First-principles data

Q: What does QSGW with the vertex give for SnGe$_{7}$ in #215?
A: The E$_{g}$ (QSGW with vertex corrections) is 0.23 eV and the minimum direct band gap from QSGW with vertex corrections is 0.23 eV.
As measured, SnGe7 (alloy, Fd-3m) has a band gap of 0.44 eV (film, 295 K, micro-photoluminescence peak of the direct band-edge emission) and a band gap of 0.49 eV (film, 4 K, photoluminescence peak).

Task: estimate the r2SCAN meta-GGA result for Cu2CdTiS4 in P-42m.
Answer: net magnetic moment μ 0.00 μB/atom

Q: What does r²SCAN+U, scaled to measurement give for Zn$_{2}$GeSiN$_{4}$ in #82?
A: The E$_{em}$(Mn²⁺) from r²SCAN+U is 1.98 eV.

Q: What does r2SCAN meta-GGA give for the (10$\bar{1}$7) surface of Y$_{2}$AgSiAs in #160?
A: The γ$_{surf}$ is 1.26 J m⁻².

Q: What does r²SCAN+rVV10 give for CdBiSb in #1?
A: The ΔE$_{f}$ is 0.06 eV/atom.

Task: estimate the RPBE result for the (100) surface of FeCoSi$_{2}$ in #4 (remark: on (100), next to Co).
Answer: RPBE dissociative adsorption energy of H$_{2}$ (adjacent fragments) -0.30 eV

Task: estimate the HSE06 hybrid DFT result for Tl$_{4}$TiO$_{4}$ in #82.
Answer: computed minimum direct band gap 3.05 eV

Q: What does r2SCAN meta-GGA give for W$_{3}$Ni$_{2}$CP in #227?
A: The ΔE$_{f}$ is -0.21 eV/atom.